Calculated properties

crystal, symmetry, functional, result, experiment
CuAu-ordered copper aluminum disulfide, -, r²SCAN+rVV10, cell volume per atom 18.1 Å3/atom, CuAlS2 (I-42d): volume = 18.38 Å³/atom (diffraction)
Ra2LaTaO6, I4/m, HSE06, magnetic moment 0.00 μB per atom, -
monoclinic magnesium thioaluminate, No. 7, "G₀W₀@r²SCAN, before the exciton", "calculated QP gap Eg (G₀W₀, no e–h interaction) 5.80 eV", -
orthorhombic Al2BaGe2, No. 62, PBE, magnetic moment 0.00 μB per atom, -
orthorhombic Rb7Cs2Br9, No. 38, r2SCAN, ΔHf -1.94 eV/atom, -
YFe2O4, R-3m, r²SCAN+U, cell volume per atom 12.6 Å3/atom, -
tetragonal BaLi2Si4, No. 121, "a learned potential, on a structure that the potential relaxed and DFT didn't", "volume after relaxation with a machine-learning interatomic potential instead of DFT 22.91 Å3/atom; E_f (MLIP energy and geometry, not DFT-relaxed) -0.157 eV/atom; machine-learned force field energy above the hull of competing phases (MLFF-optimised geometry, not optimised by DFT) 151 meV/atom", -
6H-rubidium manganese trichloride, -, r²SCAN+U+rVV10, calculated smallest direct gap 4.67 eV, -